Computed values

Task: estimate the rSCAN result for the (11-20) surface of Ga2NAs [P3m1] (7.3 Å film) (remark: doubtful: it includes the strain energy of another functional's geometry).
Answer: surface energy 0.17 J/m²

Task: estimate the PET-OMat-S (machine-learned potential) result for the L12 FePt3 (111) surface [Pm-3m] (thickness t = 6.7 Å) (remark: not the ground state).
Answer: surface energy 1.63 J/m²

Q: What does hybrid DFT (HSE06) give for ordered Sn0.2Si0.8C [Cm]?
A: The theoretical widest gap near the Fermi level is 1.828 eV and the theoretical gap between filled and empty levels is 1.828 eV.

Q: What does DFT-PBEsol give for a neutral vanadium vacancy defect in a sheet of vanadium(III) oxychloride (VOCl) (24-atom simulation cell, with respect to the elemental phases)?
A: The defect formation energy is 1.66 eV.

Task: estimate the rSCAN result for Ga substituting for Si (site 2 of 4) in Zr2TiPdSi4 [Pm] (25% Ga).
Answer: density of states within about 0.4 eV of the Fermi level 0.534 states/eV per atom

Q: What does DFT (r2SCAN) give for a neutral O vacancy defect (site 1 of 6) in barium strontium titanium oxide (Ba2SrTi3O9) [Pmm2] (cell size N_atoms = 30) (remark: doubtful)?
A: The net spin moment of the cell is 1.998 μB.

Task: estimate the r²SCAN+D4 result for a sheet of MgCdI4 [C2/m] (4 layers).
Answer: cleavage energy 0.16 J/m²

Task: estimate the PET-OMat-S (machine-learned potential) result for Mn on the Al site (site 2 of 2) in indium gallium aluminum nitride (InGa3Al2N6) [P3m1] (site fraction 1/6).
Answer: substitution energy 3.25 eV

Q: What does DFT-PBE give for the (010) surface of Mo2AsP [Pmc21] (19.2 Å film)?
A: The mean distance to the nearest neighbour is 2.458 Å, the distance between the film's outermost nuclei is 17.82 Å and the shortest distance between two atoms is 2.337 Å.

Q: What does HSEsol give for a neutral Al vacancy defect (site 2 of 3) in ordered Al1.5Ga0.5O3 [Cm] (cell size N_atoms = 30)?
A: The theoretical widest gap near the Fermi level is 2.987 eV, the theoretical gap between filled and empty levels is 1.618 eV, the net spin moment of the cell is 3 μB and the largest spin moment on one atom is 0.752 μB.
Experimentally, Al1.5Ga0.5O3 (alloy, R-3c) has a band gap of 7.88 eV (film, XPS energy-loss onset).

Task: estimate the DFT-PBEsol result for the (11-20) surface of Ni2AuIn2 [P3m1] (8.6 Å film).
Answer: density of states within about 0.2 eV of the Fermi level 0.537 states/eV per atom

Q: What does DFT-PBEsol give for the hexagonal rubidium antimonide (0001) surface [P63/mmc] (thickness t = 16.7 Å)?
A: The electron affinity is 1.89 eV.
In the lab, Rb3Sb (cubic) shows an electron affinity of 1.2 eV (p-type).

Q: What does MACE-MPA-0 (machine-learned potential) give for Sn4S5Te2Se [Cm]?
A: The bulk modulus is 32 GPa.

Task: estimate the PBE+D3(BJ) result for S on the Br site (site 4 of 12) in sodium lithium niobium bromide (NaLiNb2Br12) [Pc] (site fraction 1/24).
Answer: net spin moment of the cell 1 μB and largest spin moment on one atom 0.314 μB

Task: estimate the DFT (r2SCAN) result for ordered Al0.75Ga0.25Se [I-42m].
Answer: volume 23.8 Å³ per atom

Q: What does DFT-PBE give for the (100) surface plane of titanium vanadium cobalt silicide (TiVCo2Si2) [Pmn21] (thickness t = 7.2 Å)?
A: The surface energy is 2.78 J/m².

Q: What does DFT-PBEsol give for Mg on the Al site in AlInPSb [Pmm2] (site fraction 1/8)?
A: The theoretical gap between filled and empty levels is 0.000 eV.

Q: What does RPBE give for the (100) surface of SnSi [I-4m2] (10.7 Å film)?
A: The work function is 4.13 eV.

Task: estimate the r²SCAN+rVV10 result for neutral antisite S on the W sublattice in 3R-tungsten disulfide [R3m] (cell size N_atoms = 36).
Answer: theoretical widest gap near the Fermi level 0.304 eV and theoretical gap between filled and empty levels 0.262 eV
As measured, undoped WS2 (3R, R3m) has an optical gap of 2.07 eV.

Task: estimate the DFT-PBEsol result for the (11-20) surface plane of AuCuSn2 intermetallic [P-6m2] (thickness t = 4.2 Å) (remark: doubtful).
Answer: density of states within about 0.2 eV of the Fermi level 0.413 states/eV per atom

Q: What does DFT-PBE give for a neutral Zn vacancy in MoSi2-type Ti2Zn [I4/mmm] (27-atom cell)?
A: The density of states within about 0.4 eV of the Fermi level is 0.938 states/eV per atom.

Task: estimate the DFT-PBE result for the wurtzite aluminum arsenide (11-20) surface (thickness t = 6.1 Å).
Answer: mean distance to the nearest neighbour 2.455 Å, distance between the film's outermost nuclei 4.473 Å and shortest distance between two atoms 2.430 Å

Q: What does WC give for the (110) surface of SnS2 [I-42d] (9.7 Å film)?
A: The ionization potential is 6.33 eV.
Experiment gives SnS2 (P-3m1) an ionisation energy of 6.54 eV.

Q: What does DFT-PBEsol give for the (100) surface of HfZrO4 [Pmmn] (3.6 Å film)?
A: The surface energy is 0.99 J/m².